First-principles data

Compound & Space group & System & measured & Theory & Remark & Result \\
\hline
Ti8Ta2C5 & P-1 & Mo substituting for Ti (site 2 of 4), 1 in 16 & - & DFT (PBEsol) & - & lattice parameter along the a axis 3.064 Å; b-axis length 5.933 Å; cell length c 10.98 Å; average distance from the dopant site to its 3 nearest neighbors 2.081 Å; relative change in mean atomic volume -0.392 % \\
alpha-Cu3V2O8 & P-1 & Bi substituting for Cu (4-fold site), 1 in 6 & - & r2SCAN meta-GGA & - & lattice parameter along the a axis 5.529 Å; b-axis length 5.394 Å; cell length c 6.412 Å; average distance from the dopant site to its 4 nearest neighbors 2.316 Å; relative change in mean atomic volume 7.266 % \\
RhPt$_{2}$Sn$_{4}$ & C2/m & - & - & r2SCAN meta-GGA & doubtful: the k-mesh, or the interpolation on it, may be too coarse & lattice parameter along the a axis 7.322 Å; b-axis length 4.240 Å \\
ZrNi$_{2}$Si$_{3}$ & C2/m & - & - & r2SCAN meta-GGA & - & lattice parameter along the a axis 5.352 Å; b-axis length 5.351 Å; cell length c 11.98 Å \\
MnFe4Co2 & Fmm2 & Ga substituting for Co (site 2 of 2), 12.5% Ga & - & r2SCAN meta-GGA & - & lattice parameter along the a axis 2.900 Å; b-axis length 4.054 Å; cell length c 28.57 Å; average distance from the dopant site to its 8 nearest neighbors 2.508 Å; relative change in mean atomic volume 5.839 % \\
pyrochlore lanthanum stannate & - & point defect Ta$_{\mathrm{La}}$, 1 in 8 & - & r2SCAN meta-GGA & - & lattice parameter along the a axis 10.70 Å; relative change in mean atomic volume -0.867 % \\
In2AlNP2 & Imm2 & - & - & r2SCAN meta-GGA & - & lattice parameter along the a axis 3.762 Å; b-axis length 3.938 Å; cell length c 16.01 Å; volumetric mass density 4.658 g/cc; average distance from each atom to its closest neighbor 2.279 Å; minimum atomic pair distance r$_{min}$ 2.035 Å \\
CaPbF6 & Fm-3m & In substituting for Pb, 1 in 4 & - & r2SCAN meta-GGA & - & lattice parameter along the a axis 8.625 Å; average distance from the dopant site to its 6 nearest neighbors 2.072 Å; relative change in mean atomic volume 0.129 % \\
HfNi2ZnAl4 & I4/mmm & - & - & r2SCAN meta-GGA & - & lattice parameter along the a axis 3.972 Å; cell length c 14.40 Å \\
GeSi$_{11}$ & C222 & point defect Sn$_{\mathrm{Ge}}$, 1 in 4 & - & r2SCAN meta-GGA & - & lattice parameter along the a axis 5.478 Å; b-axis length 16.43 Å; cell length c 5.479 Å; average distance from the dopant site to its 4 nearest neighbors 2.540 Å; relative change in mean atomic volume 0.994 % \\
BeZnTe$_{2}$ & Pmc2$_{1}$ & - & - & HSE06 hybrid DFT & - & lattice parameter along the a axis 4.136 Å; b-axis length 7.213 Å; cell length c 6.840 Å \\
LaMnIn$_{5}$ & P4/mmm & point defect Hg$_{\mathrm{In}}$ (12-fold site), 1 in 20 & - & DFT (PBEsol) & - & lattice parameter along the a axis 4.677 Å; cell length c 7.612 Å; average distance from the dopant site to its 12 nearest neighbors 3.298 Å; relative change in mean atomic volume -0.177 % \\
TiTaIr$_{2}$Co$_{4}$ & P4mm & point defect Fe$_{\mathrm{Ir}}$, 1 in 8 & - & r2SCAN meta-GGA & - & lattice parameter along the a axis 3.792 Å; cell length c 7.123 Å; relative change in mean atomic volume 1.853 % \\
Ca$_{4}$InSb & P4/mmm & point defect Sn$_{\mathrm{Sb}}$, 1 in 4 & - & r2SCAN meta-GGA & - & lattice parameter along the a axis 5.336 Å; cell length c 7.592 Å; average distance from the dopant site to its 8 nearest neighbors 3.247 Å; relative change in mean atomic volume 0.546 % \\
Fe$_{3}$Co$_{2}$Pt$_{7}$Ni$_{2}$ & P4/mmm & point defect Al$_{\mathrm{Pt}}$ (next to 8 Co and 4 Pt), 7.14% Al & - & DFT (PBEsol) & - & lattice parameter along the a axis 2.665 Å; cell length c 25.68 Å; average distance from the dopant site to its 12 nearest neighbors 2.643 Å; relative change in mean atomic volume -0.555 % \\
Hf$_{3}$S$_{4}$Te$_{2}$ & C2/m & - & - & r2SCAN+D3(BJ) & - & lattice parameter along the a axis 15.07 Å; b-axis length 3.717 Å; cell length c 8.922 Å; volumetric mass density 6.433 g/cc; average distance from each atom to its closest neighbor 2.591 Å; β angle of the conventional unit cell 108.3 deg \\
Pt$_{2}$PdNi$_{4}$ & R3m & point defect Al$_{\mathrm{Ni}}$ (next to 9 Ni and 3 Pd), 25% Al & - & r2SCAN meta-GGA & - & lattice parameter along the a axis 2.718 Å; cell length c 43.70 Å; average distance from the dopant site to its 12 nearest neighbors 2.619 Å; relative change in mean atomic volume 2.442 % \\
InGa$_{7}$Te$_{2}$Se$_{6}$ & P1 & - & - & rVV10 & - & lattice parameter along the a axis 3.959 Å; b-axis length 6.847 Å; cell length c 16.99 Å \\
In2Al & C2/c & Cd substituting for Al, 1 in 8 & - & r2SCAN meta-GGA & - & lattice parameter along the a axis 9.058 Å; b-axis length 7.078 Å; cell length c 5.659 Å; average distance from the dopant site to its 10 nearest neighbors 3.035 Å; relative change in mean atomic volume 1.096 % \\
SiGe & Pnnm & P substituting for Ge, 1 in 16 & - & r2SCAN meta-GGA & - & lattice parameter along the a axis 5.526 Å; b-axis length 7.816 Å; cell length c 3.906 Å; average distance from the dopant site to its 4 nearest neighbors 2.363 Å; relative change in mean atomic volume -1.051 % \\
MgCoCrS$_{4}$ & Imma & point defect Al$_{\mathrm{Cr}}$, 1 in 4 & - & r2SCAN meta-GGA & - & lattice parameter along the a axis 7.035 Å; b-axis length 7.065 Å; cell length c 9.985 Å; average distance from the dopant site to its 6 nearest neighbors 2.398 Å; relative change in mean atomic volume -0.018 % \\
Ni$_{5}$B$_{3}$ & Fmmm & - & - & r2SCAN meta-GGA & - & lattice parameter along the a axis 7.291 Å; b-axis length 7.293 Å; cell length c 10.15 Å \\
La$_{2}$InGe$_{2}$ & P4/mbm & point defect Zr$_{\mathrm{La}}$, 6.25% Zr & - & r2SCAN meta-GGA & - & lattice parameter along the a axis 7.704 Å; cell length c 4.397 Å; average distance from the dopant site to its 15 nearest neighbors 3.460 Å; relative change in mean atomic volume -1.528 % \\
LiSr$_{2}$RuO$_{6}$ & P2$_{1}$/c & point defect Na$_{\mathrm{Sr}}$, 1 in 8 & - & r2SCAN meta-GGA & - & lattice parameter along the a axis 5.526 Å; b-axis length 5.524 Å; cell length c 9.515 Å; average distance from the dopant site to its 12 nearest neighbors 2.765 Å; relative change in mean atomic volume -0.765 % \\
Y$_{2}$HfP$_{3}$ & I4/mmm & - & - & r2SCAN meta-GGA & - & lattice parameter along the a axis 3.905 Å; cell length c 16.48 Å; volumetric mass density 5.936 g/cc; average distance from each atom to its closest neighbor 2.695 Å; minimum atomic pair distance r$_{min}$ 2.642 Å \\
titanium trialuminide & I4/mmm & point defect Zn$_{\mathrm{Ti}}$ (site 2 of 2), 12.5% Zn & - & r2SCAN meta-GGA & - & lattice parameter along the a axis 3.884 Å; cell length c 33.09 Å; average distance from the dopant site to its 12 nearest neighbors 2.836 Å; relative change in mean atomic volume 0.170 % \\
ThCr2Si2-type GdIr$_{2}$Si$_{2}$ & - & - & a = 4.06, c = 9.93 Å (X-ray diffraction) & DFT (PBEsol) & not the ground state & lattice parameter along the a axis 4.047 Å; cell length c 9.951 Å; volumetric mass density 12.18 g/cc; average distance from each atom to its closest neighbor 2.535 Å; minimum atomic pair distance r$_{min}$ 2.391 Å \\
K2BC3N3 & Fdd2 & Ge substituting for N (5-fold site), 1 in 12 & - & HSE06 hybrid DFT & - & lattice parameter along the a axis 10.34 Å; b-axis length 14.15 Å; cell length c 9.542 Å; mean separation between the doped site and its nearest neighbour (NN) 1.732 Å; relative change in mean atomic volume 5.931 % \\
La$_{2}$PtCuGe$_{4}$ & C2 & point defect K$_{\mathrm{La}}$ (next to 4 Cu, 10 Ge and 1 Pt), 1 in 8 & - & r2SCAN meta-GGA & - & lattice parameter along the a axis 4.400 Å; b-axis length 17.35 Å; cell length c 4.355 Å; average distance from the dopant site to its 15 nearest neighbors 3.357 Å; relative change in mean atomic volume 0.432 % \\
Ta$_{3}$Si$_{5}$C$_{8}$ & P3m1 & point defect Ge$_{\mathrm{C}}$ (site 3 of 8), 3.12% Ge & - & r2SCAN meta-GGA & - & lattice parameter along the a axis 3.184 Å; cell length c 21.85 Å; average distance from the dopant site to its 4 nearest neighbors 2.351 Å; relative change in mean atomic volume 1.620 % \\
Mg$_{5}$ZnO$_{6}$ & R32 & point defect N$_{\mathrm{O}}$ (site 1 of 3), 1 in 24 & - & r2SCAN meta-GGA & - & lattice parameter along the a axis 6.031 Å; cell length c 12.70 Å; average distance from the dopant site to its 5 nearest neighbors 2.098 Å; relative change in mean atomic volume 0.606 % \\
caesium manganese chloride & Pm-3m & - & a = 5.111 Å (CsMnCl3 III (cubic perovskite), high-pressure form) & r2SCAN meta-GGA & - & lattice parameter along the a axis 5.097 Å \\